First-principles data

| crystal | symmetry | case | functional | remark | result | lab value |
|---|---|---|---|---|---|---|
| zinc-blende gallium antimonide | F$\bar{4}$3m | (001) plane strained biaxially by -1% | LDA | - | volume 27.8 Å³ per atom | - |
| GaAlO$_{3}$ | Cm | (100) plane strained biaxially by +2% | HSE06@PBE | - | computed smallest direct gap 4.708 eV | GaAlO3 (alloy, R-3c): band gap 6.45 eV (film, XPS energy-loss onset) |
| tetragonal cesium superoxide | I4/mmm | (001) plane strained biaxially by +2% | SCAN | - | volume 23.6 Å³ per atom | unstrained CsO2 (I4/mmm): volume 24.55 Å³/atom (diffraction) |
| In$_{2}$Ga$_{5}$As$_{7}$ | P1 | - | WC | doubtful: it includes the strain energy of another functional's geometry | formation energy -0.27 eV per atom | - |
| K$_{2}$HI | P4/mmm | P = 1 GPa | PBEsol | - | volume 28.3 Å³ per atom | - |
| PtPdNi2Si4 | Pm | +1.5% uniaxial strain along [010] | r2SCAN | - | computed band gap 0.00 eV | - |
| HgS | P63mc | - | PET-OMat-S (machine-learned potential) | - | elastic constant C44 14.28 GPa; Poisson's ratio (Hill average) 0.344; longitudinal speed of sound in a polycrystal 3.125 km/s; transverse speed of sound in a polycrystal 1.523 km/s; elastic Debye temperature 169.8 K | HgS (cinnabar, P3121): longitudinal speed of sound 2.4 km/s, transverse speed of sound 1.27 km/s; HgS (phase not stated): Debye temperature 152 K (calorimetric, extrapolated to 0 K) |
| strontium hafnate (SrHfO$_{3}$) | P4mm | - | WC | - | computed smallest direct gap 3.922 eV | SrHfO3 (Pnma): band gap 6.1 eV (film, spectroscopic ellipsometry) |